- orthorhombic FeP4 [C2221]: DFT (r2SCAN) volume 14.1 Å³ per atom [observed: volume = 14.13 Å³/atom (diffraction)]
- hexagonal SnNb3S6 [P63/mcm]: DFT (r2SCAN) volume 21.3 Å³ per atom
- La2Mn6O9 [R-3]: r2SCAN+U volume 13.2 Å³ per atom
- trigonal Fe8O9 [P-3]: r2SCAN+U volume 10.3 Å³ per atom
- hexagonal Th7Hg3 [P63mc]: DFT (LDA) volume 28.9 Å³ per atom
- orthorhombic KCdGaS3 [P2221]: DFT (r2SCAN) volume 26.4 Å³ per atom
- monoclinic AsN4S4F5 [P21/m]: r2SCAN+D4 volume 15.7 Å³ per atom
- monoclinic KBiClF7 [C2/m]: DFT (r2SCAN) volume 18.5 Å³ per atom
- hexagonal WC [P63/mmc], no spin: DFT (r2SCAN) volume 10.3 Å³ per atom [observed: WC (P-6m2): volume = 10.32 Å³/atom (diffraction)]
- rhombohedral Rb4ZnSb2 [R-3m]: DFT (PBE) volume 48.9 Å³ per atom
- FeO2H [R-3m]: DFT (r2SCAN) volume 8.9 Å³ per atom [observed: FeO2H (Cmc21): volume = 9.31 Å³/atom (diffraction)]
- rhombohedral YFeO3 [R3c]: DFT (r2SCAN) volume 11.6 Å³ per atom [observed: YFeO3 (Pnma): volume = 11.19 Å³/atom (diffraction)]